DFT results

PBEsol+D3 gives a (001)-oriented CsGaS₂-mC16 surface in C2/c, #15 (thickness t = 11.0 Å) an ionization energy of 4.98 eV.
DFT (PBE) predicts that a 2D form of Mo₂O₁₁Ta₂ in R3̄m, #166 (1L) has an ionization energy of 8.74 eV.
r2SCAN+rVV10 gives a 2D form of S₃SeSn₂ in Pmc2₁, #26 (1L) (remark: doubtful) an ionization energy of 6.56 eV.
DFT (PBE) gives a (110)-oriented zinc-blende aluminum monophosphide surface (thickness t = 5.8 Å) an ionization energy of 5.58 eV.
DFT (PBE) gives the (110) surface plane of galena (lead monosulfide) in Fm3̄m, #225 (thickness t = 8.3 Å) an ionization energy of 4.55 eV. Experimentally, PbS (Fm-3m) has an ionisation energy of 5 eV (photoemission threshold).
TPSS gives the (111) surface of antifluorite Li2S in Fm-3m (6.6 Å film) an ionization energy of 4.78 eV.
PBE0@PBE gives a (100)-oriented t-zirconium(IV) oxide surface (thickness t = 10.8 Å) an ionization energy of 7.34 eV.
PBE0@PBE gives the (110) surface of CsKSnCl6 in F-43m (14.9 Å film) an ionization energy of 8.66 eV.
DFT (PBEsol) predicts that a (100)-oriented GeO₈SiSn₂ surface in Cmm2, #35 (thickness t = 9.6 Å) has an ionization energy of 7.05 eV.
PBE0@PBE predicts that the (110) surface of Si2N2O in Cmc21 (14.1 Å film) has an ionization energy of 8.11 eV.
HSE06 hybrid DFT gives a 2D form of orthorhombic germanium(II) selenide (1L) an ionization energy of 4.79 eV. Measurements on GeSe (orthorhombic layered, Pnma) find an ionisation energy of 5.48 eV (XPS).
DFT-LDA gives a (010)-oriented Al₂InO₆Sc surface in P2₁/c, #14 (thickness t = 7.7 Å) an ionization energy of 6.62 eV.
PBE+D3(BJ) predicts that the (110) surface of Hg2SeTe in Pmc21 (7.8 Å film) has an ionization energy of 5.09 eV.
DFT-LDA gives a 2D form of α-stannous selenide in Pnma, #62 (3-layer stack) an ionization energy of 4.62 eV. As measured, SnSe (orthorhombic (GeS-type, Pnma)) has an ionisation energy of 4.92 eV ((100) face, XPS secondary cut-off).
RPBE gives a (010)-oriented Ba₂LaO₆Ta surface in C2/m, #12 (thickness t = 12.1 Å) an ionization energy of 4.75 eV.
PBE+D3(BJ) gives a (112̄0)-oriented AsGaInSb surface in R3m, #160 (thickness t = 4.3 Å) an ionization energy of 4.92 eV.